Crystal; Space group; Case; Theory; Remark; Result; measured
AlCu; C2/m, #12; -; PBEsol; -; atomic volume 13.2 Å³ per atom; -
boron nitride (BN); P-6m2, #187; two-dimensional (2D) nanosheet, 4 layers thick; LDA; doubtful; ionization potential 6.14 eV; -
Ru2Pt2NiAl5; P4mm; (110) surface, 4.4 Å film; PBE; -; "mean nearest-neighbour distance 2.538 Å; film thickness measured between the outermost atomic centers 2.269 Å; shortest interatomic contact 2.468 Å"; -
InAlO3; R3c, #161; (11-20) facet, film 7.7 angstroms in thickness; PBE+D3; doubtful: it includes the strain energy of another functional's geometry; surface formation energy 1.58 J m⁻²; -
LaCuCoGe2; I-4m2; -; PET-OMat-S (machine-learned potential); -; lowest ω_opt(Γ) (< 0 if imaginary) 81.00 cm⁻¹; -
Al4PAs3; Cm; -; MACE-MPA-0 (machine-learned potential); without LO-TO splitting; highest optical phonon frequency at Γ 389 cm⁻¹; -
ordered Ge0.2Si0.8; Cm, #8; Al-on-Si substitution (site 1 of 8), 1/24 substitution; MACE-MPA-0 (machine-learned potential); -; substitution energy E_sub 0.48 eV; -
Bi5SbTe9; Cm, #8; two-dimensional (2D) nanosheet, 2 layers thick; PBE0@PBE; -; ionization potential 5.30 eV; -
tantalum(V) oxide (Ta2O5); Cmmm, #65; (010) facet, film 6.5 angstroms in thickness; PBE; -; theoretical direct band gap 3.102 eV; bulk Ta2O5 (Amm2): band gap 4.0 eV (powder, diffuse reflectance)
BiSbSeTe2; Cm, #8; Br-on-Te substitution (site 1 of 4), 1/12 substitution; r²SCAN+rVV10; doubtful; "total magnetic moment per cell 0.333 Bohr magnetons; largest atomic spin magnetic moment 0.032 Bohr magnetons"; -
Hf2Zr2N3; R3m, #160; -; vdW-DF-cx; doubtful: the average over energy may be far from the value at the Fermi level itself, and can even change the other way; DOS near EF (about ±0.4 eV) 0.431 states/eV per atom; -
ordered ZnTe0.25S0.75; P-43m, #215; -; PBE+U+D3(BJ); -; atomic volume 21.6 Å³ per atom; -
In5P3Bi2; I-4m2; Si substituting for In (site 3 of 3), 10% Si; rVV10; -; DOS near EF (about ±0.4 eV) 0.148 states/eV per atom; -
CuPt-ordered In2PAs; R3m; (11-20) surface, 10.6 Å film; PBEsol; -; surface formation energy 0.61 J m⁻²; -
delta′-NbN; P63/mmc; (10-10) surface, 10.3 Å film; AM05; doubtful: it includes the strain energy of another functional's geometry; surface formation energy 2.48 J m⁻²; -
zinc-blende aluminium antimonide; -; (110) facet, film 19.8 angstroms in thickness; r2SCAN; -; ionization potential 5.06 eV; ionisation energy 5.22 eV (single crystal, (110) face, 2e+17 carriers per cm³, 300 K, p-type, photoemission threshold)